{"compound": "Y5Se4S", "space_group": "I4/mmm", "method": "r²SCAN+rVV10", "cell volume per atom [Å³/atom]": 23}
{"compound": "Ag6Au3In", "space_group": "P21/m", "method": "r2SCAN", "cell volume per atom [Å³/atom]": 18}
{"compound": "Ni2TiO4", "space_group": "Fd-3m", "method": "r²SCAN+U", "cell volume per atom [Å³/atom]": 10}
{"compound": "wurtzite-derived Zn3MoN4", "method": "r2SCAN", "cell volume per atom [Å³/atom]": 12, "expt.": "volume 12.33 Å³/atom (295 K, diffraction)"}
{"compound": "Cd4Se3S", "space_group": "R3m", "method": "r2SCAN", "cell volume per atom [Å³/atom]": 28}
{"compound": "cubic Laves phase LaIr2", "method": "r2SCAN", "cell volume per atom [Å³/atom]": 19, "expt.": "volume 18.92 Å³/atom (diffraction)"}
{"compound": "delafossite PdRhO2", "method": "HSE06", "cell volume per atom [Å³/atom]": 12}
{"compound": "kyawthuite (BiSbO4)", "space_group": "C2/c", "method": "r²SCANh", "cell volume per atom [Å³/atom]": 13, "expt.": "volume 12.86 Å³/atom (293 K, diffraction)"}
{"compound": "PbMg2O4", "space_group": "Pbam", "method": "r2SCAN", "cell volume per atom [Å³/atom]": 11}
{"compound": "HoFe2Ge2", "space_group": "I4/mmm", "method": "r²SCAN+rVV10", "cell volume per atom [Å³/atom]": 16}
{"compound": "TiNiGa", "space_group": "P-62m", "method": "r2SCAN", "cell volume per atom [Å³/atom]": 14, "expt.": "volume 14.08 Å³/atom (diffraction)"}
{"compound": "Sb2TeSe2", "space_group": "R3m", "method": "HSE06+D3", "cell volume per atom [Å³/atom]": 27, "expt.": "volume 28.79 Å³/atom (diffraction)"}
{"compound": "cubic double perovskite barium magnesium tungstate", "method": "r2SCAN", "cell volume per atom [Å³/atom]": 13, "expt.": "volume 13.32 Å³/atom (diffraction)"}
{"compound": "Ti5Re4Cu", "space_group": "P4/mmm", "method": "r2SCAN", "cell volume per atom [Å³/atom]": 15}
{"compound": "CdZn2Se3", "space_group": "Cc", "method": "r²SCAN+rVV10", "cell volume per atom [Å³/atom]": 24}
{"compound": "InSiS3", "space_group": "P-31m", "method": "r2SCAN", "cell volume per atom [Å³/atom]": 23}
{"compound": "ErMn6Sn6", "space_group": "P6/mmm", "method": "r2SCAN", "cell volume per atom [Å³/atom]": 19}
{"compound": "AlTi2O5", "space_group": "Cmcm", "method": "r²SCAN+U", "cell volume per atom [Å³/atom]": 11}
{"compound": "CdBr2 (cadmium(II) bromide)", "space_group": "P63mc", "method": "HSE06+D3", "cell volume per atom [Å³/atom]": 28}
{"compound": "BaCr2(P2O7)2", "space_group": "P-1", "method": "r²SCAN+U", "cell volume per atom [Å³/atom]": 13}
{"compound": "YPd2Sn", "space_group": "Pnma", "method": "r2SCAN", "cell volume per atom [Å³/atom]": 21, "expt.": "YPd2Sn (Fm-3m): volume 18.81 Å³/atom (diffraction)"}
{"compound": "Cr2TiTe4", "space_group": "C2/m", "method": "r²SCAN+rVV10", "cell volume per atom [Å³/atom]": 25}
{"compound": "LaAgTe2", "space_group": "P21/c", "method": "r2SCAN", "cell volume per atom [Å³/atom]": 30}
{"compound": "Na3Tl", "space_group": "I4/mmm", "method": "r2SCAN", "cell volume per atom [Å³/atom]": 29}
{"compound": "double perovskite La2NiPtO6", "method": "r2SCAN", "cell volume per atom [Å³/atom]": 12}
{"compound": "La2Rh2Sn", "space_group": "C2/c", "method": "r2SCAN", "cell volume per atom [Å³/atom]": 24}
{"compound": "HgGa4As4S", "space_group": "I-4", "method": "r²SCAN+rVV10", "cell volume per atom [Å³/atom]": 23}
{"compound": "Ba3Zn2P4", "space_group": "C2/m", "method": "HSE06", "cell volume per atom [Å³/atom]": 26}
{"compound": "Ti2Ge", "space_group": "P63/mmc", "method": "r²SCAN+rVV10", "cell volume per atom [Å³/atom]": 15}
{"compound": "stannite Cu2HgSiTe4", "space_group": "I-42m", "method": "r2SCAN", "cell volume per atom [Å³/atom]": 28}
{"compound": "antiperovskite Y3InC", "method": "r2SCAN", "cell volume per atom [Å³/atom]": 24}
{"compound": "Ag2TeO3 (silver(I) tellurite)", "space_group": "P21/c", "method": "HSEsol", "cell volume per atom [Å³/atom]": 15, "expt.": "volume 15.13 Å³/atom (diffraction)"}